PtTe (R-3m) by DFT-PBEsol => lattice constant a 3.963 Å, length of lattice vector c 19.83 Å; vs measured: a = 3.958, c = 19.819 Å (295 K, powder X-ray diffraction)
2H-tungsten(IV) telluride by rev-vdW-DF2 => lattice constant a 3.549 Å, length of lattice vector c 14.12 Å, theoretical density 9.464 g cm⁻³, mean nearest-neighbor separation 2.743 Å, average spacing between adjacent layers 7.060 Å; vs measured: WTe2 (orthorhombic, Pmn21): density = 9.43 g/cm³ (298 K)
Mg2TiGeO6 (R3), Ga substituting for Ti, 1 in 4 by DFT-PBEsol => lattice constant a 5.017 Å, length of lattice vector c 13.76 Å, mean distance between the dopant and its 6 nearest neighbours 2.001 Å, ΔV/V (per-atom volumes) 0.022 %
ordered Ge0.25Si0.75 (P3m1, trigonal), arsenic dopant on a silicon site (AsSi) (site 5 of 9), 1 out of 27 by DFT-r2SCAN => lattice constant a 3.886 Å, length of lattice vector c 19.02 Å, mean distance between the dopant and its 4 nearest neighbours 2.457 Å, ΔV/V (per-atom volumes) 0.223 %
Pt2Ga3 (P-3m1, trigonal) by DFT-PBEsol => lattice constant a 4.251 Å, length of lattice vector c 5.223 Å, theoretical density 12.18 g cm⁻³, mean nearest-neighbor separation 2.529 Å, shortest interatomic distance d_min 2.512 Å; vs measured: a = 4.22, c = 5.17 Å (D5_13)
Pd2As (P-62m) by DFT-r2SCAN => lattice constant a 6.683 Å, length of lattice vector c 3.645 Å, theoretical density 10.17 g cm⁻³, mean nearest-neighbor separation 2.537 Å, shortest interatomic distance d_min 2.483 Å; vs measured: a = 6.65, c = 3.583 Å (β, Fe2P type (C22), X-ray powder diffraction), density = 10.33 g/cm³ (β, Fe2P type (C22), directly measured density)
Ge7Si5 (P3m1, trigonal) by DFT-r2SCAN => lattice constant a 3.938 Å, length of lattice vector c 19.27 Å
ordered GaP0.25As0.75 (Cm, monoclinic) by DFT-PBE => lattice constant a 13.33 Å, b 4.023 Å, length of lattice vector c 6.960 Å, theoretical density 4.831 g cm⁻³, mean nearest-neighbor separation 2.437 Å, interaxial angle β in the conventional cell 100.1 deg